First-principles data

RuOF2 on Ru(0001) was studied in detailed balance with unit sticking on optB88-vdW//rev-vdW-DF2 (remark: the same calculation in rev-vdW-DF2 missed its lab check on binding energies; some starts fell apart, so it may be short-lived), where its log10 k_des(200 °C) in s⁻¹ equals -26.1, its log10 k_des(300 °C) in s⁻¹ equals -18.5 and its log10 k_des(400 °C) in s⁻¹ equals -13.2.
Within HSE, the Sn–vacancy complex (SnGa–VZn) in indium gallium zinc oxide [P2/m, No. 10] (Ga and Zn ordered in rows, charge 0, spin 1/2, about C1 symmetry, nucleus: O with 3 In at 2.20 to 2.22 Å, with the most spin) (remark: this charge is never the stable one) is found to have a ¹⁷O A-tensor eigenvalue of smallest magnitude of 74.1 MHz, an intermediate-magnitude principal value of the ¹⁷O hyperfine tensor of 74.4 MHz, an oxygen-17 hyperfine interaction tensor eigenvalue farthest from zero of -298 MHz and a core contribution to the ¹⁷O Fermi contact term of 108 MHz.
zinc blende Al0.83Sc0.17N with Y on 2.08% of the cation sites (stress-free, one quasi-random Al39Sc8YN48 cell) was studied in r2SCAN+rVV10, where its average AIM (Bader) charge of Al equals 2.49 e, its average AIM (Bader) charge of Sc equals 1.86 e, its average AIM (Bader) charge of Y equals 1.94 e and its average AIM (Bader) charge of N equals -2.37 e.
Within RPBE at r2SCAN's lattice, interstitial H in beta-Si3N4 [P63/m] (charge -1, Cs symmetry) is found to have an average distance between the defect H atom and 2 neighboring Si atoms of 1.600 angstrom.
The N–Si complex (NO–SiHf) in monoclinic hafnium dioxide [P21/c, No. 14] (charge +2, spin 1/2, on the O site with 3 Hf at a mean 2.08 Å, about C1 symmetry, nucleus: O with 3 Hf at 2.04 to 2.12 Å, 2.61 Å from the atom with the most spin) was studied in HSE, where its isotropic ¹⁷O hyperfine constant A_iso equals -14.9 MHz, its ¹⁷O axial hyperfine parameter b with A∥ = a + 2b equals -3.68 MHz, its CQ(¹⁷O) equals -0.83 MHz, its EFG asymmetry parameter η equals 0.71, its integrated spin magnetization in the atom's Voronoi volume equals 0.023 electrons and its site-projected net spin of s character (PAW sphere) equals 0.002 electrons.
Within LAK + Boltzmann transport with a constant mean free path, YCI [C2/m, No. 12] (r2SCAN structure, axes b < a < c) (remark: not checked against measurements; without dispersion, so weakly bound layers or chains may lie too far apart) is found to have an orbital MR (B ⊥ I, Bλ = 100 T nm, three-axis average) of 1.7 %, an orbital MR (B ⊥ I, Bλ = 1000 T nm, three-axis average) of 56 %, a three-axis-averaged longitudinal orbital magnetoresistance at Bλ = 100 T·nm of 1.1 % and a three-axis-averaged longitudinal orbital magnetoresistance at Bλ = 1000 T·nm of 25 %.
rock salt yttrium monoselenide [Fm-3m, No. 225] was studied in r²SCAN (remark: the lattice has imaginary phonons at 295 K in one or more functionals), where its unit cell dimension a equals 5.760 angstrom. In experiments on YSe (Fm-3m), a = 5.75 Å (diffraction).
Within transition-state theory on rev-vdW-DF2//r2SCAN+rVV10, the reaction O-H* + MoO2Cl2 → O-MoO2Cl* + HCl at a full inhibitor layer of (dimethylamino)trimethylsilane (bound by SiMe3(NMe2) + H* → SiC3H9* + C2H7N; 3.4 per nm²), less one molecule per cell, on OH/H-terminated Si(100)-(2×1) (one of each per dimer, all OH on the same side of the dimer row) (1.18 nm² cell, gas at 10 Pa) (remark: not checked against measurements; an unconfirmed saddle; with estimated vibrations) is found to have an activation energy of the reaction from the adsorbed state, from the local Arrhenius slope at 400 °C of 0.83 eV, a decadic logarithm of the rate coefficient in s⁻¹ for reaction out of the adsorbed state at 400 °C of 7.0 and a decadic logarithm of the reaction probability per incident molecule at 400 °C of -6.3.
Within r²SCAN, an In atom (bonded to 4 O and 1 H; to 5 O without the defect; 2.06 Å from the defect) at interstitial H (charge -1; as H on metal; nearest metals Zn at 1.6 Å, In at 2.1 Å, Zn at 2.5 Å, Ga at 2.5 Å and Zn at 3.2 Å) in amorphous oxide with a metal composition of In:Ga:Zn = 2:1:2 (remark: such values missed their lab check, which had only other elements; a learned potential made the glass; usually not the lowest form at this charge; includes a lasting rearrangement of the glass) is found to have a ¹¹⁵In NQCC (C_Q) of -185 MHz and an EFG asymmetry parameter η of 0.67.
Within r2SCAN-D4//ωB97X-D3(BJ), gaseous SnI4 (name: tin tetraiodide) (remark: not checked against measurements) is found to have a vertical ionization energy of 8.97 eV, an adiabatic ionization energy (AIE) of 8.98 eV and an adiabatic electron affinity Eea of 2.97 eV.
a-Ga2O3:O_i (at a site where it rests at charge 0 as a peroxide ion, with O bonded to Ga at 1.88 Å, Ga at 2.15 Å, and O bonded to Ga at 1.98 Å, Ga at 2.08 Å) was studied in HISS (remark: a learned potential made the glass; not checked against measurements, and a related check on crystals missed; a single hole may be bound too weakly; one site in one model), where its (0/-1) acceptor level below the conduction band equals 1.87 eV, its (-1/-2) double acceptor level below the conduction band equals 2.75 eV, its (0/-1) acceptor level above the valence band equals 2.61 eV and its (-1/-2) double acceptor level above the valence band equals 1.73 eV.
Within ωB97M-V//ωB97X-D3(BJ), gaseous SiH(OMe)2 (name: hydridodimethoxosilicon) is found to have a cation relaxation energy (E_relaxed − E_neutral geometry) of -1.39 eV and an E(anion//anion) − E(anion//neutral) of -0.85 eV.
Within r2SCAN ΔSCF, a Si atom (bonded to 4 O at 1.61 to 1.63 Å; 3.5 Å into the amorphous SiO2 from the electrode's outer plane) in a stack of junction of amorphous HfO2 and amorphous SiO2 between TiN(001) slabs with its oxygen content raised by 1.7 atoms per square nanometer (remark: atoms' shifts narrowly missed their lab check; one small model of the interface; the shift's zero is unsure by a few tenths of an eV; the frozen core made Si's shifts 12% too large in test molecules) is found to have a Si 2p core-electron binding energy shift (ΔCEBE), zeroed at the mean for amorphous SiO2 lying 3 to 5.5 Å from the metal of -0.51 eV.
the ligand substitution reaction [Cr(H2O)6]³⁺ + C2H3N3 → [Cr(C2H3N3)(H2O)5]³⁺ + H2O in water (ligand, in any protonation state: 1,2,4-triazole) was studied in LC-ωPBE-D3(BJ)/SMD//B3LYP-D4 with no outer waters (remark: the same calculation in ωB97M-V/SMD missed its lab check; the method's mean absolute error on like measurements is 8.8 log units), where its base-10 logarithm of the binding constant K at 25 °C equals 4.6.
the reaction Ir(EtCp)(cod)* → Ir(EtCp)* + cod* on Ir(111) (cod: 1,5-cyclooctadiene) was studied in harmonic transition-state theory on RPBE//rev-vdW-DF2 (remark: DFT didn't follow the whole path; the reactant is unbound in this method, so this means little), where its log10 of the forward rate coefficient in s⁻¹ at 200 °C equals -10.9, its log10 of the forward rate coefficient in s⁻¹ at 300 °C equals -6.7 and its log10 of the forward rate coefficient in s⁻¹ at 400 °C equals -3.7.
the cyclo[CH(SiI)CHCHCHCH](a) → cyclo[CH(Si)CHCHCHCH](a) + I(a) step on a Mo3Si(110) slab with Si termination was studied in optB88-vdW//rev-vdW-DF2 (remark: the same calculation in rev-vdW-DF2 missed its lab check), where its activation energy from the adsorbed reactant equals 0.19 eV.